Calculated properties

## ordered PtPdGe0.5Si1.5 (Pm), +3% shear strain between [100] and [010]
PBEsol results
density of states within about 0.2 eV of the Fermi energy: 0.248 states/eV per atom
strain energy: 3.252 meV atom⁻¹
shear stress σs: 2.322 GPa

## RuTiO4 (Cmmm), on the lattice of ZrTiO4
PBEsol results
density of states within about 0.2 eV of the Fermi energy: 0.670 states/eV per atom
spin polarization near EF: -13.48 %
largest local magnetic moment (spin contribution): 0.297 μ_B

## TaSi2C3 (P3m1)
PBE results
density of states within about 0.2 eV of the Fermi energy: 0.394 states/eV per atom

## TiNbAlC (P-6m2), +2% uniaxial strain along [0001]
PBEsol results
density of states within about 0.2 eV of the Fermi energy: 0.343 states/eV per atom
strain energy: 4.171 meV atom⁻¹
uniaxial stress (tension positive): 4.801 GPa

## L10 FePt (P4/mmm), +1.6% biaxial strain in the (001) plane, other dimensions held
LDA results
density of states within about 0.2 eV of the Fermi energy: 0.744 states/eV per atom
average electron speed at the Fermi level: 4.461 10⁵ m/s
spin polarization near EF: -42.07 %
largest local magnetic moment (spin contribution): 2.911 μ_B
experiment: FePt (P4/mmm): ordered moment 2.8 μB (for Fe, by neutron diffraction, on a bulk sample)

## W2RuPt (Pmm2)
WC results
density of states within about 0.2 eV of the Fermi energy: 0.779 states/eV per atom
average electron speed at the Fermi level: 4.172 10⁵ m/s

## PtCo3GeSi3 (R3)
PBE results
density of states within about 0.2 eV of the Fermi energy: 0.459 states/eV per atom

## manganese iron aluminum antimonide MnFeAlSb (P2_1), +3% uniaxial strain along [001], other dimensions held
PBE results
density of states within about 0.2 eV of the Fermi energy: 0.820 states/eV per atom
spin polarization near EF: -43.59 %
largest local magnetic moment (spin contribution): 2.543 μ_B
strain energy: 6.749 meV atom⁻¹
uniaxial stress (tension positive): 4.433 GPa

## ordered Ta0.5Nb0.5Co3 (P4/mmm), +0.8% biaxial strain in the (001) plane
PBE results
density of states within about 0.2 eV of the Fermi energy: 0.976 states/eV per atom

## cubic Laves phase Ir2La, on the lattice of SrIr2
PBE results
remark: doubtful
density of states within about 0.2 eV of the Fermi energy: 0.508 states/eV per atom

## lithium antimonide LiSb2 (P2_1/m), on the lattice of MgSb2
PBEsol results
remark: doubtful
density of states within about 0.2 eV of the Fermi energy: 0.359 states/eV per atom

## ordered W0.5Mo0.5Si2 (C2/m)
r2SCAN results
density of states within about 0.2 eV of the Fermi energy: 0.070 states/eV per atom

## TiGeCSi (P3m1)
PBEsol results
density of states within about 0.2 eV of the Fermi energy: 0.139 states/eV per atom

## Ti2SiN (R-3m), +0.75% biaxial strain in the (11-20) plane
TPSS results
density of states within about 0.2 eV of the Fermi energy: 0.655 states/eV per atom
average electron speed at the Fermi level: 4.041 10⁵ m/s

## tantalum niobium silicide Ta2NbSi6 (C222), +2% biaxial strain in the (001) plane
r2SCAN results
remark: doubtful: the average over energy may be far from the value at the Fermi level itself, and can even change the other way
density of states within about 0.2 eV of the Fermi energy: 0.330 states/eV per atom

## InB3N3Sb (Pmm2), at 6 GPa
PBE+D3(BJ) results
remark: doubtful
density of states within about 0.2 eV of the Fermi energy: 0.240 states/eV per atom

## Hf4CN3 (Pm-3m), +1% biaxial strain in the (001) plane
LDA (VWN) results
density of states within about 0.2 eV of the Fermi energy: 0.278 states/eV per atom

## PbTaCSn (P3m1), on the lattice of GeTaCSn
PBE results
density of states within about 0.2 eV of the Fermi energy: 0.564 states/eV per atom

## ordered Ta0.5Nb0.5N (Pmma)
PBE results
density of states within about 0.2 eV of the Fermi energy: 0.186 states/eV per atom

## In (I-43d)
LDA results
density of states within about 0.2 eV of the Fermi energy: 0.469 states/eV per atom

## BaGeCO (P3m1)
AM05 results
density of states within about 0.2 eV of the Fermi energy: 0.893 states/eV per atom
average electron speed at the Fermi level: 2.267 10⁵ m/s

## HfMoN2 (Pnnm), -1% uniaxial strain along [010]
PBE results
density of states within about 0.2 eV of the Fermi energy: 0.445 states/eV per atom

## calcium iron cobalt phosphide CaFeCoP2 (I-4m2)
r2SCAN results
density of states within about 0.2 eV of the Fermi energy: 0.411 states/eV per atom

## zirconium niobium oxide ZrNbO4 (P-4m2), -1.5% biaxial strain in the (001) plane
revTPSS results
remark: doubtful: the average over energy may be far from the value at the Fermi level itself, and can even change the other way
density of states within about 0.2 eV of the Fermi energy: 0.639 states/eV per atom

## T′-CuPr2O4
r2SCAN results
density of states within about 0.2 eV of the Fermi energy: 0.446 states/eV per atom
spin polarization near EF: 83.28 %
largest local magnetic moment (spin contribution): 1.711 μ_B
experiment: ordered moment 0.4 μB (for Cu, neutron scattering)

## Nb (Fm-3m)
PBE results
density of states within about 0.2 eV of the Fermi energy: 1.527 states/eV per atom
average electron speed at the Fermi level: 4.876 10⁵ m/s

## titanium vanadium nitride Ti3V2N5 (R-3m)
AM05 results
remark: doubtful
density of states within about 0.2 eV of the Fermi energy: 0.516 states/eV per atom

## calcium magnesium silicide Ca2Mg3Si (R-3m)
revPBE results
density of states within about 0.2 eV of the Fermi energy: 0.667 states/eV per atom

## L10 FeNi (P4/mmm)
WC results
density of states within about 0.2 eV of the Fermi energy: 0.641 states/eV per atom
average electron speed at the Fermi level: 4.553 10⁵ m/s
spin polarization near EF: -26.21 %
largest local magnetic moment (spin contribution): 2.542 μ_B
experiment: Fe0.5Ni0.5 (alloy, Fm-3m): ordered moment 2.54 μB (single crystal, for Fe, 300 K, disordered, neutron scattering)

## Cu
LAK results
density of states within about 0.2 eV of the Fermi energy: 0.291 states/eV per atom
average electron speed at the Fermi level: 11.43 10⁵ m/s

## GaB3N2As2 (Cm)
GFN1-xTB (tight binding) results
density of states within about 0.2 eV of the Fermi energy: 0.157 states/eV per atom

## TlGaSSe (P4/mmm), on the lattice of TlInSSe
PBEsol results
density of states within about 0.2 eV of the Fermi energy: 0.559 states/eV per atom
average electron speed at the Fermi level: 6.407 10⁵ m/s